| compound | space group | system | method | remark | result | observed |
|---|---|---|---|---|---|---|
| HfGe3Si2N8 | R3m, no. 160 | - | DFT-PBEsol | - | bulk modulus K 243 GPa | - |
| Ir-Pt-Cu compound Ir3PtCu4 | P4/mmm, no. 123 | - | MS1 | - | DOS within ~0.2 eV of E_F 1.365 states/eV per atom | - |
| K3NbS4 | I-43m | - | r2SCAN+rVV10 | - | m_h* (harmonic average over directions) 1.268 m₀ | - |
| Ti-Nb-V compound TiNbV4 | F-43m, no. 216 | - | DFT-HSE06 | - | DOS within ~0.2 eV of E_F 1.587 states/eV per atom | - |
| hexagonal cadmium telluride | - | [0001] axis strained by +1%, remaining dimensions unchanged | DFT-HSE06 | - | average nearest-neighbour interatomic distance 2.849 Å; minimum first-shell distance around Te 2.849 Å; first-shell Te bond distance (max.) 2.861 Å | - |
| SnGeSeTe | R3m, no. 160 | ε_biax = +1.5% in the (0001) plane | PET-OMAD-S (machine-learned potential) | - | atomic volume 26.7 Å3/atom | - |
| Li-Zn-Al compound Li2Zn3Al | R-3m, no. 166 | - | DFT-PBEsol | - | atomic volume 15.6 Å3/atom | - |
| L12 PtNi3 | - | - | SCAN | - | DOS within ~0.2 eV of E_F 1.180 states/eV per atom; average v_F 2.932 10⁵ m/s; spin polarization near the Fermi level -73.07 %; maximum spin magnetic moment on a single atom 0.903 μB | - |
| Mg2Zn5Te7 | R3m | - | DFT-HSE06 | - | theoretical min. direct gap 2.319 eV | - |
| TaNb5N6 | R32 | - | DFT-PBEsol | - | E_f -1.33 eV atom⁻¹ | - |
| In3B2AsSb4 | R3m, no. 160 | - | DFT-PBEsol | - | atomic volume 26.2 Å3/atom | - |
| Ba2SrPbTe3S | Pm, no. 6 | - | vdW-DF-cx | - | electron effective mass 0.28 m₀ | - |
| Na2HgSiSSe3 | Cm, no. 8 | - | PET-OMAD-S (machine-learned potential) | - | bulk modulus K 28 GPa | - |
| Rb2Ag2ThO4 | C2/m | - | r2SCAN+D3(BJ) | - | orientationally averaged electronic relative permittivity ε_r,∞ 4.068; orientationally averaged refractive index in the long-wavelength limit 2.017 | - |
| LiLa2TaS4O2 | P1, no. 1 | - | DFT-r2SCAN | - | static dielectric constant κ 23.7 | - |
| Hg2SeTe | P3m1, no. 156 | [1-100] axis strained by +2.25%, remaining dimensions unchanged | DFT-r2SCAN | without LO-TO splitting | highest optical phonon frequency at Γ 163 cm-1 | - |
| Pb4Ge3Si3 | Imm2, no. 44 | - | MACE-MPA-0 (machine-learned potential) | - | Voigt–Reuss–Hill shear modulus 10.34 GPa; Hill-averaged Young's modulus 28.76 GPa; ν_H 0.391; v_L (polycrystal) 2.988 km s⁻¹; speed of sound (shear waves, polycrystal) 1.265 km s⁻¹; Debye temperature Θ_D from the average sound velocity 138.5 K | - |
| Ba-Zn-Ga-Al compound BaZnGa2Al | I-4m2, no. 119 | [001] axis strained uniaxially by +2% | DFT-HSE06 | - | theoretical E_gap 0.00 eV | - |
| Pt3Cu2 | R-3m | - | DFT-PBEsol | - | bulk modulus K 242 GPa | - |
| magnesium cadmium sulfide MgCdS2 | R3m, no. 160 | - | WC | - | theoretical E_gap 1.76 eV | - |
| RbAgAsCl6 | C2, no. 5 | fixed KAgAsCl6 cell | DFT (LDA) | doubtful: the average over energy may be far from the value at the Fermi level itself, and can even change the other way | DOS within ~0.2 eV of E_F 0.549 states/eV per atom | - |
| yttrium aluminum nitride YAlN2 | P2/m, no. 10 | - | PET-MAD-S 1.6 (machine-learned potential) | - | lowest optical phonon frequency at Γ (imaginary shown as negative) -298.1 cm-1 | - |
| Sc2Zr2CoNiZn2 | I4mm, no. 107 | P = 8 GPa | DFT-PBEsol | without LO-TO splitting | highest optical phonon frequency at Γ 284 cm-1 | - |
| rhombohedral aluminum carbide | R-3m, no. 166 | - | mBEEF | - | atomic volume 11.3 Å3/atom | volume = 11.42 Å³/atom (diffraction) |
| PtZn3 | Pmm2 | - | PET-OMAD-S (machine-learned potential) | - | E_f -0.35 eV atom⁻¹ | - |
| indium vanadate-III | - | [100] axis strained uniaxially by +1.6% | DFT (LDA) | - | atomic volume 13.2 Å3/atom | unstrained InVO4 (Cmcm): volume = 13.53 Å³/atom (diffraction) |
| HfZr2Ti3Nb3Ga3 | Cmm2, no. 35 | - | DFT-r2SCAN | - | average distance from Zr to its 14 nearest neighbors 3.097 Å | - |
| BeZn2Se3 | P3m1 | at 1 GPa | DFT-PBEsol | - | lowest optical phonon frequency at Γ (imaginary shown as negative) 46.43 cm-1; orientationally averaged electronic relative permittivity ε_r,∞ 6.873; orientationally averaged refractive index in the long-wavelength limit 2.622; optical anisotropy Δn (n_e − n_o) 0.020 | BeZn2Se3 (alloy, F-43m) at ambient pressure: refractive index = 2.4187 (ellipsometry in the visible) |
| vanadium ditelluride | P6_3mc, no. 186 | - | HSE12 | - | net spin moment 0.52 μB/atom | - |
| barium cadmium copper arsenide BaCdCuAs2 | I-4m2, no. 119 | - | r2SCAN+SOC | - | atomic volume 23.6 Å3/atom | - |
| V-Rh compound V8Rh | I4/mmm, no. 139 | [001] axis strained uniaxially by +2.4% | DFT-HSE06 | - | theoretical E_gap 0.00 eV | - |
| francium cesium scandium fluoride Fr2CsScF6 | I4/m, no. 87 | - | DFT-PBEsol | - | atomic volume 22.0 Å3/atom | - |